Simulation summary

crystal; space group; system; method; remark; result; experiment
RuFe₂Ni; No. 123; -; CHGNet 0.3.0 (machine-learned potential); -; atomic volume 12.2 Å3/atom; -
Ti₂Ni₂Cu₂Al₉; No. 156; [0001]–[112̄0] shear strain: +2.25%; EAM (force field); -; "total energy per atom referenced to zero strain 0.244 meV atom⁻¹; shear stress 0.211 GPa"; -
Ga₂AlP₂As; No. 156; -; GW (G0W0 from PBE); -; calculated lowest direct band-gap energy E_dir 2.157 eV; -
CsKH6GeO6; R3; -; HSE06@PBE; -; calculated E_gap 5.77 eV; -
zinc silicon nitride; No. 46; -; revPBE+D3(BJ); doubtful: it includes the strain energy of another functional's geometry; E_form -0.43 eV/atom; -
W₃MoSe₈; No. 44; biaxially strained by +1.6% in the (010) plane; PBE+D3(BJ); -; "length of lattice vector a 3.333 Å; b 25.39 Å; cell length c 5.773 Å; crystal density 8.698 g/cm^3; nearest-neighbor distance averaged over all atoms 2.543 Å; shortest W–neighbor distance in the first coordination shell 2.539 Å"; -
spinel magnesium thioaluminate; -; -; GLLB-SC; -; calculated lowest direct band-gap energy E_dir 4.649 eV; MgAl2S4 (Pnma): band gap = 4.33 eV (single crystal, 13 K, optical absorption)
MgSi₂O₄; No. 74; -; MACE-MPA-0 (machine-learned potential); -; E_form -2.37 eV/atom; -
WMoN₂I₂; No. 187; at a pressure of 5 GPa; DFT (LDA); -; N(E) within ~0.2 eV of EF 0.357 states/eV per atom; -
Fe₂PtPd; No. 47; -; DFT (PBEsol); -; atomic volume 13.4 Å3/atom; -
rock-salt tin monophosphide; No. 225; -; DFT (PBE); -; "crystal density 5.714 g/cm^3; nearest-neighbor distance averaged over all atoms 2.791 Å; length of lattice vector a 5.583 Å; shortest distance between tin and a neighbouring atom 2.791 Å"; density = 5.86 g/cm³ (NaCl type, high-pressure phase quenched to ambient, powder X-ray diffraction), a = 5.536 Å (NaCl type)
γ-titanium monohydride; No. 131; -; DFT (r2SCAN); -; N(E) within ~0.2 eV of EF 0.449 states/eV per atom; -
Al₂NP; No. 160; biaxially strained by +2.4% in the (0001) plane; DFT (PBEsol); -; frequency of the lowest Γ-point optical mode (negative values denote imaginary frequencies) 148.9 1/cm; -
zirconium titanate; No. 31; biaxially strained by +1.6% in the (010) plane; PET-OMat-S+D3(BJ) (machine-learned potential); -; atomic volume 19.4 Å3/atom; -
Pd₆GeSi₂; No. 174; -1% [0001] uniaxial strain; DFT (PBE); doubtful: the k-mesh, or the interpolation on it, may be too coarse; N(E) within ~0.2 eV of EF 0.220 states/eV per atom; -
PbMg₅Se₆; No. 156; -; MACE-MPA-0 (machine-learned potential); -; "elastic constant C11 63.02 GPa; elastic constant C12 34.86 GPa; elastic constant C13 28.91 GPa; elastic constant C33 67.53 GPa; elastic constant C44 -16.28 GPa"; -
RuCo₂; No. 164; -; AM05; -; "N(E) within ~0.2 eV of EF 1.495 states/eV per atom; average Fermi velocity 3.113 10⁵ m/s; near-EF spin polarization -26.72 %; largest local magnetic moment (spin contribution) 1.499 Bohr magnetons"; -
Sr2AlTaO6; P4/mmm; at 8 GPa; DFT (r2SCAN); -; atomic volume 11.6 Å3/atom; -
Mg₂SnS₄; No. 62; +2.4% [010] uniaxial strain; DFT (PBE); -; effective mass of electrons 0.28 mₑ; -
InGa₂SbBi₂; No. 156; -; PET-OMAD-S (machine-learned potential); -; frequency of the lowest Γ-point optical mode (negative values denote imaginary frequencies) 23.04 1/cm; -
VW₂MoS₈; No. 156; at a pressure of 2 GPa; PBE+D3(BJ); -; (V − V0)/V0 -3.368 %; -
RuSi₂; No. 225; -; DFT (r2SCAN); -; "N(E) within ~0.2 eV of EF 0.691 states/eV per atom; average Fermi velocity 6.017 10⁵ m/s"; -
niobium; No. 229; -; DFT (PBE); -; "density of states at the Fermi level 1.555 states/eV per atom; average Fermi velocity 5.787 10⁵ m/s"; -
GaAlNP; No. 160; -; PET-OMAD-S (machine-learned potential); -; "polycrystalline shear modulus in the Voigt-Reuss-Hill approximation 52.49 GPa; E_Hill 135.5 GPa; elastic constant C11 167.0 GPa; elastic constant C12 66.93 GPa; elastic constant C13 66.71 GPa; elastic constant C33 249.9 GPa"; -
NbTaSi₄; No. 51; -; SevenNet-0 (machine-learned potential); -; E_form -0.48 eV/atom; -
Zn₃S₂Se; No. 21; +2.4% [010] uniaxial strain; DFT (PBE); -; atomic volume 19.4 Å3/atom; -
SnSi₇C₈; No. 156; -; DFT (PBEsol); -; directionally averaged hole effective mass (harmonic mean) 0.611 mₑ; -
BiGaS₂Te; No. 44; -; DFT (LDA); -; effective mass of electrons 0.79 mₑ; -
GeHfO₃; No. 221; -; vdW-DF-cx; -; calculated E_gap 1.47 eV; -
Cd₄Se₂STe; No. 25; -3% [100] uniaxial strain; r2SCAN+D3(BJ); -; effective mass of electrons 0.10 mₑ; -
L21 Ni₂MnGa; -; biaxially strained by +3% in the (111) plane; DFT (PBEsol); -; "N(E) within ~0.2 eV of EF 0.696 states/eV per atom; average Fermi velocity 4.185 10⁵ m/s; near-EF spin polarization -32.28 %; largest local magnetic moment (spin contribution) 3.256 Bohr magnetons; total energy per atom referenced to zero strain 23.92 meV atom⁻¹; mean in-plane stress σ∥ (positive = tensile) 10.35 GPa"; unstrained Ni2MnGa (L2_1, Fm-3m): ordered moment = 2.74 μB (for Mn, extrapolated to 0 K, polarised neutron scattering)
Sr₆PbSnO₂; No. 123; -; DFT (LDA); doubtful; "polycrystalline shear modulus in the Voigt-Reuss-Hill approximation 41.85 GPa; E_Hill 99.65 GPa; elastic constant C11 107.4 GPa; elastic constant C12 27.28 GPa; elastic constant C13 26.41 GPa; elastic constant C33 108.3 GPa"; -